First-principles data

| compound | symmetry | system | method | volume [Å³/atom] | experiment |
|---|---|---|---|---|---|
| HgCN2 | P21/c, monoclinic | - | r2SCAN+rVV10 | 15 | volume = 15.25 Å³/atom (diffraction) |
| KNa2Au3SbP | R3m, rhombohedral | - | HISS | 25 | - |
| Na2CdSnTe4 | I-4, tetragonal | - | HSE06 | 39 | - |
| MgCdRh2N2 | P4/mmm, tetragonal | - | PET-OMAD-S (machine-learned potential) | 13 | - |
| ZrVC | C2/m | - | PBEsol | 14 | - |
| ZrS2 | R-3m, rhombohedral | -1% equibiaxial strain in (0001) | HSE06+D3(BJ) | 21 | - |
| ZnCdSe2 | P3m1 | 1 + 1 superlattice | Stillinger-Weber (force field) | 25 | - |
| BaCaBeSb2 | Cmc21, orthorhombic | at p = 0.5 GPa | r2SCANh+SOC | 30 | - |
| K2CdBr2Cl2 | C2/m, monoclinic | -0.75% equibiaxial strain in (001) | MS0 | 31 | - |
| CuAl5 | I4/mcm | - | SG4 | 16 | - |
| Al2InBNP3 | Cm, monoclinic | - | MACE-MPA-0 (machine-learned potential) | 17 | - |
| PS2 | C2/m, monoclinic | - | PET-OMat-S+D3(BJ) (machine-learned potential) | 19 | - |
| Cd2ZnSSe2 | P3m1 | - | r2SCAN+rVV10+SOC | 25 | - |
| MgIrCuAl | F-43m | - | rev-vdW-DF2 | 14 | - |
| cubic BAs | F-43m | - | PBEsol | 14 | volume = 13.63 Å³/atom (diffraction) |
| wurtzite InSb | P63mc | - | PET-OMat-S (machine-learned potential) | 37 | InSb (F-43m): volume = 33.85 Å³/atom (diffraction) |
| AlBP2 | R3m, rhombohedral | uniaxial strain ∥ [0001]: +1% | PET-OMat-S (machine-learned potential) | 16 | - |
| Sr4NBiO | I4mm, tetragonal | - | LDA | 26 | - |
| ZrWC | P-62m, hexagonal | - | PBEsol | 13 | - |
| Cu2ZnSiS2Se2 | Fmm2 | - | PBEsol | 19 | - |
| PtCu2Al | I-4m2, tetragonal | - | MACE-MPA-0 (machine-learned potential) | 13 | - |
| Sc2Si2Se7 | C2/m | - | PBEsol | 25 | - |
| SrLaAg2Sn2 | P-3m1, trigonal | - | r2SCAN | 28 | - |
| SnCd4Se5 | I-4, tetragonal | - | HSE06 | 31 | - |